Computed values

DFT (r2SCAN) predicts that Ca₂GeO₄ (I4₁/acd) has a shear modulus of elasticity of 76 GPa and an E of 196 GPa.
DFT (r2SCAN) predicts that Ba₂Cu₂S₃ (C2/m) has a shear modulus of elasticity of 19 GPa and an E of 49 GPa.
DFT (r2SCAN) gives BaGa₄Se₇ (Pc) a shear modulus of elasticity of 15 GPa and an E of 39 GPa. Measurements on it find a Young's modulus of 57.6 GPa (single crystal, 289.85 K, nanoindentation).
DFT (r2SCAN) predicts that Er₂Rh₂Al (Immm) has a shear modulus of elasticity of 38 GPa and an E of 102 GPa.
DFT (LDA) predicts that Ni2SnSe3 (P-3m1) has a shear modulus of elasticity of 32 GPa and an E of 84 GPa.
DFT (r2SCAN) predicts that Rh₇In₃ (P2₁/m) has a shear modulus of elasticity of 66 GPa and an E of 179 GPa.
DFT (PBEsol) gives YHf₃N₄ (P6₃/mmc) a shear modulus of elasticity of 163 GPa and an E of 401 GPa.
DFT (r2SCAN) gives Ba4Ta2O9 (P63/m) a shear modulus of elasticity of 35 GPa and an E of 91 GPa.
r2SCAN+rVV10 gives MnIn₁₅Sb₈P₈ (C2) a shear modulus of elasticity of 23 GPa and an E of 61 GPa.
r2SCAN+rVV10 predicts that rhombohedral AlF₃ has a shear modulus of elasticity of 73 GPa and an E of 149 GPa.
DFT (r2SCAN) predicts that Ca3Pd7Si4 (C2/m) has a shear modulus of elasticity of 44 GPa and an E of 118 GPa.
r2SCAN+U predicts that NaCu(SO₄)F (C2/c) has a shear modulus of elasticity of 27 GPa and an E of 70 GPa.